With optB86b-vdW, we obtain for Li2Pd3B (space group P4332) a volume of 13.0 Å^3/atom. Experimentally, Li2Pd3B (P4332) has a volume of 12.83 Å³/atom (diffraction).
Calculations on L10 platinum manganese with rev-vdW-DF2 yield a volume of 14.3 Å^3/atom. As measured, it has a volume of 14.66 Å³/atom (diffraction).
With HSE06+D3, we obtain for CaPtO3 (space group Cmcm) a B0 of 185 GPa.
Calculations on VCuRb2S4 (space group Fddd) with GGA-PBE yield a cell length a of 5.454 angstrom, a b-axis length of 13.666 angstrom and a unit-cell edge length c of 24.021 angstrom. Measurements on VCuRb2S4 (Fddd) find a = 5.448, b = 13.31, c = 23.431 Å (293 K, diffraction, on the paper's own axes).
Calculations on vanadium aluminum carbide MAX phase (space group P6_3/mmc) with DFT-LDA yield a single-crystal elastic constant C33 of 354 GPa, a single-crystal elastic constant C44 of 166 GPa and a single-crystal elastic constant C66 of 147 GPa.
Calculations on molybdenum pentafluoride (MoF5) (space group C2/m) with vdW-DF2 yield a magnetic moment per atom of 0.00 μ_B/atom.
Calculations on rhombohedral lithium niobate (space group R3c) (with r2SCAN cell and atomic positions) with G0W0@r2SCAN yield a computed band-gap energy of 5.37 eV. In experiments on it, the band gap is 3.95 eV (optical absorption).
Calculations on Cu2CsI3 (space group Cmcm) with HSE yield a formation energy per atom of -0.83 eV atom⁻¹.
With PBE0, we obtain for c-boron nitride a cell length a of 3.597 angstrom. When BN (F-43m) is measured, a = 3.615 Å (cubic (fcc)).
With r2SCAN+D3, we obtain for hexagonal chromium disilicide a volume of 11.4 Å^3/atom. Experiment gives it a volume of 12.02 Å³/atom (diffraction).
Calculations on Ga2Na2GeS6 (space group Fdd2) with optB86b-vdW yield a cell length a of 12.648 angstrom, a b-axis length of 22.536 angstrom and a unit-cell edge length c of 7.243 angstrom. When it is measured, a = 12.405, b = 22.73, c = 7.274 Å (single crystal, 293 K, single-crystal X-ray diffraction, on the paper's own axes).
Calculations on α-titanium aluminum carbide 312 with r2SCAN, harmonic (remark: without LO-TO splitting) yield a maximum zone-center phonon frequency (no LO-TO splitting) of 672 cm⁻¹. In experiments on it, the highest zone-centre phonon is 663 cm⁻¹ (by Raman scattering).